Computed values

Formula; Symmetry; Case; Theory; Result; lab value
V2F5; C2/c; -; r2SCAN+U; calculated density 3.72 g cm⁻³; -
KTcN2; P41212; -; r2SCAN+rVV10; net magnetization 0.00 μB/atom; -
cubic PbZr3; Pm-3m; -; DFT-PBE; atomic volume 23.0 Å³/atom; -
orthorhombic CoCr2B2; Immm; NSP calculation; DFT-r2SCAN; "rigidity modulus 200 GPa; Young's modulus (Y) 495 GPa"; -
Na3CoH6; Fm-3m; -; DFT-r2SCAN; "calculated density 2.28 g cm⁻³; signed distance to the hull of all other phases (positive above) 20 meV per atom; E_coh 2.49 eV/atom"; -
tetragonal Pd4Mn2MgSb; P4/mmm; -; DFT-r2SCAN; atomic volume 16.0 Å³/atom; -
tetragonal BeLiN; I-4; -; DFT-r2SCAN; atomic volume 7.1 Å³/atom; BeLiN (P21/c): volume 8.58 Å³/atom (diffraction)
monoclinic YRb3Cl6; P2_1/c; -; DD-r2SCANH with spin-orbit coupling; DD-r2SCANH minimum direct gap minus fundamental gap 0.09 eV; -
triclinic Nb3Rh3Cs2Te12; P1; -; r2SCAN+rVV10; "calculated density 5.69 g cm⁻³; signed distance to the hull of all other phases (positive above) 27 meV per atom; E_coh 4.11 eV/atom"; -
monoclinic Ba2(OH)4·3H2O; Pm; -; DFT-HSE06; computed smallest valence-to-conduction band separation at the same k-point 6.25 eV; -
Fe3Br5F2; C2/m; -; r2SCAN+U+rVV10; enthalpy of formation -1.26 eV/atom; -
tetragonal Os2EuAs2; I4/mmm; -; DFT-r2SCAN; "maximum atomic magnetic moment μ_max 6.83 Bohr magnetons; saturation magnetization 0.83 T; magnitude of the spin polarization at the Fermi level 36 %; energy advantage of parallel spin alignment over the best alternative arrangement 11 meV per magnetic atom"; -